First-principles data

Ti$_{2}$N$_{2}$ClBr (Pmm2) (biaxial ε$_{∥}$ = +0.75%, (001) plane) was studied in LDA, where its energy relative to the unstrained cell equals 1.623 meV/atom and its mean in-plane stress, positive in tension equals 1.975 GPa.

Ba2FeWO6 (Fm-3m) was studied in PBEsol, where its formation energy equals -2.49 eV per atom.

ZnMg$_{5}$S$_{6}$ (Cmmm) was studied in r2SCAN, where its calculated smallest direct gap equals 2.135 eV.

Within PBEsol, Li2MgZrO4 (I-4m2) (+0.8% uniaxial strain along [001]) is found to have a lowest optical phonon at the zone centre (negative if imaginary) of -83.36 cm⁻¹, a mean electronic relative permittivity of 4.029, a long-wavelength refractive index (mean over directions) of 2.007 and a birefringence (extraordinary less ordinary index) of 0.032.

Within PBEsol, InPdLi$_{2}$ (F$\bar{4}$3m) (uniaxial strain ε = +1% along [111]) is found to have a density of states at the Fermi level of 0.385 states/eV per atom and a mean Fermi velocity of 8.648 10⁵ m/s.

GdRbSiS$_{4}$ (P2$_{1}$) was studied in PBE+U, where its formation energy equals -1.71 eV per atom.

Within r2SCAN, Y$_{2}$LiNaSe$_{4}$ (Cm) (at the lattice parameters of NaLiY$_{2}$S$_{4}$) is found to have a mean distance to the nearest neighbour of 2.707 Å and a mean distance from the Se site to its 6 nearest neighbours of 2.778 Å.

Within LDA, ordered In$_{0.5}$Al$_{0.5}$N (Pna2$_{1}$) is found to have a calculated band gap of 1.66 eV. In the lab, In0.5Al0.5N (alloy, wurtzite, P63mc) shows an optical gap of 2.56 eV (film, sputtered on sapphire, degenerate n-type 10^20-10^21 cm-3, Burstein-Moss shifted).

Within SevenNet-l3i5 (machine-learned potential), monoclinic zirconium(IV) oxide (P2$_{1}$/c) (biaxial ε$_{∥}$ = +1.5%, (001) plane) is found to have a volume of 12.4 Å³ per atom. Experiment gives unstrained ZrO2 (P21/c) a volume of 11.73 Å³/atom (298 K, diffraction).

Within HSE06, InSc$_{4}$GaN$_{6}$ (C2/m) is found to have a calculated band gap of 2.18 eV.

Within SevenNet-0+D3(BJ) (machine-learned potential), Zn$_{3}$CdS$_{2}$Se$_{2}$ (P3m1) is found to have a volume of 22.4 Å³ per atom.

Within PBE, PdNi2ZnSb4 (P2/m) (+3% biaxial strain in the (100) plane) is found to have a lattice constant a of 5.202 Å, a lattice constant b of 4.265 Å, a lattice constant c of 7.420 Å, a density of 7.831 g/cm³, a mean distance to the nearest neighbour of 2.638 Å and a shortest distance from Zn to its first shell of neighbours of 2.601 Å.

ReNbS$_{2}$Se$_{2}$ (P$\bar{6}$m2) was studied in PET-OMat-S (machine-learned potential) (remark: doubtful: it includes the strain energy of another functional's geometry), where its formation energy equals -0.58 eV per atom.

Within r2SCAN, manganese metagermanate ilmenite ([0001] axis strained by -3.6%, remaining dimensions unchanged) is found to have a largest spin moment on one atom of 4.493 μB and a uniaxial stress, positive in tension of -10.16 GPa. Experimentally, MnGeO3 (R-3) has an ordered moment of 4.6 μB (for Mn, at 4.2 K, by neutron diffraction, on a powder).

A nanosheet of Pb$_{3}$GeSSe$_{2}$Te (uniaxial Δa/a$_{0}$ = +0.75%, with a the shortest lattice vector) was studied in PBE, where its mean electron effective mass equals 0.16 electron masses.

Within r2SCAN, Al$_{12}$AgNiRh$_{2}$ (I4/mmm) (external pressure of 4 GPa) is found to have a density of states within about 0.4 eV of the Fermi level of 0.315 states/eV per atom.

Within PBEsol, Ti$_{3}$Cu$_{2}$TeP$_{6}$O$_{24}$ (R3) is found to have a calculated band gap of 0.64 eV.

Within PBE+D3(BJ), TiF$_{2}$Br$_{2}$ (Cmmm) is found to have a volume of 24.5 Å³ per atom.

NbW2Mo (Cmm2) (-1% biaxial strain in the (010) plane) was studied in PBEsol, where its lattice constant a equals 3.139 Å, its lattice constant b equals 4.535 Å, its lattice constant c equals 8.889 Å, its density equals 14.61 g/cm³, its mean distance to the nearest neighbour equals 2.698 Å and its shortest distance from W to its first shell of neighbours equals 2.677 Å.

Within PBE0@PBE, ZnLiF$_{3}$ (Cmcm) (external pressure of 8 GPa) is found to have a calculated band gap of 7.93 eV.

Within LDA, AlCu$_{9}$PtIr (Imm2) (biaxial ε$_{∥}$ = -3%, (001) plane) is found to have a volume of 11.6 Å³ per atom.

Within HSEsol, HfTiO4 (C2/m) is found to have a calculated smallest direct gap of 4.564 eV.

RuAl$_{2}$BaO$_{6}$ (P2$_{1}$/m) was studied in PBEsol, where its density equals 4.532 g/cm³, its mean distance to the nearest neighbour equals 1.855 Å, its lattice constant a equals 4.986 Å, its lattice constant b equals 10.18 Å, its lattice constant c equals 5.619 Å and its β of the conventional cell equals 93.44 °.

Within r2SCAN, kyanite (Al2SiO5) (P-1) (-3% uniaxial strain along [001]) is found to have a hole mass (harmonic mean over directions) of 2.575 m_e, an energy relative to the unstrained cell of 8.973 meV/atom and a uniaxial stress, positive in tension of -10.06 GPa.